Calculated properties

PBEsol run on Pt2BeGa [Fm-3m] finished: near-Fermi-level density of states (DOS, window half-width ≈ 0.2 eV) = 0.463 states/eV per atom, average band velocity magnitude at E_F = 7.130 10⁵ m/s
PBE run on Nb3SrC6 [#160] finished: computed band gap = 0.00 eV
RPBE run on LaRu2P2 [I4/mmm] finished: near-Fermi-level density of states (DOS, window half-width ≈ 0.2 eV) = 0.493 states/eV per atom
PET-OMAD-S (machine-learned potential) run on Ga3NO3 [P63/m], -0.5% biaxial strain in the (0001) plane finished: energy relative to the unstrained structure = 0.554 meV atom⁻¹, mean in-plane stress σ_∥ (positive = tensile) = -1.333 GPa
HSE06@PBE run on w-boron nitride [#186], -0.8% biaxial strain in the (11-20) plane finished: computed band gap = 6.54 eV [observed: unstrained BN (phase not stated): band gap = 5.8 eV (298 K)]
vdW-DF run on Rb2AgSbO4 [P21/m], on the lattice of Rb2AgAsO4 finished: electron effective mass = 0.40 m_0
r2SCAN run on MoW2Si6 [#21], -0.8% biaxial strain in the (100) plane finished: energy relative to the unstrained structure = 3.064 meV atom⁻¹, mean in-plane stress σ_∥ (positive = tensile) = -4.551 GPa
PBE run on hcp silver [#194] finished: C33 = 145.8 GPa, C44 = 21.82 GPa, ν_VRH = 0.360, isotropic aggregate V_P = 3.580 km s⁻¹, polycrystalline transverse sound velocity = 1.675 km s⁻¹, Debye temperature from elastic constants = 214.9 K [observed: Ag (Fm-3m): Poisson's ratio = 0.38 (298 K), longitudinal speed of sound = 3.6 km/s (approximate), transverse speed of sound = 1.61 km/s (polycrystal, 295 K), Debye temperature = 225 K (bulk)]